## Li4CTe6O (space group P-62m)
MACE-MPA-0 (machine-learned potential) results
remark: without LO-TO splitting
highest-frequency Γ mode without LO–TO splitting: 452 cm⁻¹

## w-BN (space group P63mc), +2% biaxial strain in the (10-10) plane, other dimensions held
PBE results
remark: without LO-TO splitting
highest-frequency Γ mode without LO–TO splitting: 1082 cm⁻¹
measured: unstrained BN (hexagonal, AA' stacking, P63/mmc): highest zone-centre phonon 1366 cm⁻¹ (Raman spectroscopy)

## Pd2Ni2GeSi3 (space group Pm)
MACE-MPA-0 (machine-learned potential) results
remark: without LO-TO splitting
highest-frequency Γ mode without LO–TO splitting: 342 cm⁻¹

## Al3PAsSb (space group No. 44)
PBEsol results
remark: without LO-TO splitting
highest-frequency Γ mode without LO–TO splitting: 400 cm⁻¹

## CoAgAl (space group No. 156)
PET-OMat-S (machine-learned potential) results
remark: without LO-TO splitting
highest-frequency Γ mode without LO–TO splitting: 303 cm⁻¹

## Ge5Si3 (space group No. 156), at 6 GPa
PBE results
remark: without LO-TO splitting
highest-frequency Γ mode without LO–TO splitting: 496 cm⁻¹

## B2 RbCl, +2.4% biaxial strain in the (110) plane, other dimensions held
PBEsol results
remark: without LO-TO splitting
highest-frequency Γ mode without LO–TO splitting: 94 cm⁻¹
measured: RbCl (Fm-3m): highest zone-centre phonon 118 cm⁻¹ (film, far-infrared transmission)

## Ru2Cu3Al3 (space group P-6m2)
SevenNet-l3i5 (machine-learned potential) results
remark: without LO-TO splitting
highest-frequency Γ mode without LO–TO splitting: 388 cm⁻¹